crystal, space group, system, functional, volume [A^3/atom], measured
ordered Sn₀.₅Ge₀.₅S₀.₂₅Se₀.₇₅, Pm, at 2 gigapascals, optB88-vdW, 25.1, -
Pb5OS4, I4/mmm, -, MACE-MPA-0 (machine-learned potential), 25.6, -
LaLuAl₂O₆, R32, -, GGA-PBE, 10.7, -
zinc-blende SiGe, F-43m, -, GFN1-xTB (tight binding), 23.1, -
Ti3Co3Ge2Si, P-6, +3.6% uniaxial strain along [1-100], r²SCAN, 13.4, -
ordered InP₀.₂₅As₀.₇₅, P3m1, -, GFN1-xTB (tight binding), 27.7, -
NbTaCSi, R3m, -, GGA-PBE, 14.2, -
ordered Hg₀.₅Zn₀.₅Se, P3m1, -, PBEsol+U, 25.6, -
CdIn₄As₄S, R3m, -, SevenNet-0 (machine-learned potential), 29.0, -
Al3GaS6, R3, +0.75% uniaxial strain along [0001], WC, 17.7, -
ZrCuPb, P6₃/mmc, "(0001) biaxial strain, ε = +1.2%", GGA-PBE, 20.0, -
rocksalt hafnium carbide, Fm3̄m, "(001) biaxial strain, ε = +1%", PW91, 12.8, -
AuSbO2, P4mm, -, GGA-PBE, 15.5, -
cubic LaAlO3, Pm-3m, +1.5% uniaxial strain along [110], PET-OMAD-S (machine-learned potential), 11.0, unstrained LaAlO3 (Pm-3m): volume = 11.11 Å³/atom (diffraction)
BaCrSb2, I4/mmm, -, GGA-PBE, 30.4, -
VTi₂ZrN₄, P2/m, "(010) biaxial strain, ε = +2%", GGA-PBEsol, 10.1, -
BaPbO₂S, P4/mmm, at 10 gigapascals, GGA-PBE, 18.4, -
rutile hafnium oxide, P4₂/mnm, "(001) biaxial strain, ε = +1.6%", CHGNet 0.3.0 (machine-learned potential), 13.0, unstrained HfO2 (P21/c): volume = 11.53 Å³/atom (diffraction)
AuCuSn₈, C222, "(001) biaxial strain, ε = -1%", SevenNet-l3i5 (machine-learned potential), 25.3, -
Ta₃SiC₄, P4̄3m, uniaxial strain ∥ [001]: +1%, r²SCAN, 13.2, -
ordered W₀.₅Mo₀.₅N, P3m1, -, GGA-PBE, 10.2, -
Co₂Ni₃Si₁₀, I4/mmm, -, r²SCAN+rVV10, 12.6, -
NbMo, Pm-3m, -, GGA-PBEsol, 16.3, -
InGaTe3, C2/m, -, r²SCAN, 31.9, -
La₂FeAlO₆, P4/mmm, at 5 gigapascals, GGA-PBE, 11.0, -
Ge₂Zr₃O₁₀, R3̄m, at 2 gigapascals, MACE-MPA-0 (machine-learned potential), 10.5, -
Ba₂BiSbO₆, R3̄, -, WC, 15.9, volume = 15.66 Å³/atom (diffraction)
AlCd2, I4/mmm, -, GGA-PBE, 21.7, -
LuGaAlN₃, Imm2, -, r²SCAN+rVV10, 10.4, -
Hf₂TiN₃, C2/m, uniaxial strain ∥ [001]: -3%, LAK, 11.0, -
Pb₄SnS₃Se₂, I4mm, -, GGA-PBEsol, 26.3, -
Al₂Ge₄O₁₁, P1̄, uniaxial strain ∥ [010]: +1%, rev-vdW-DF2, 13.9, -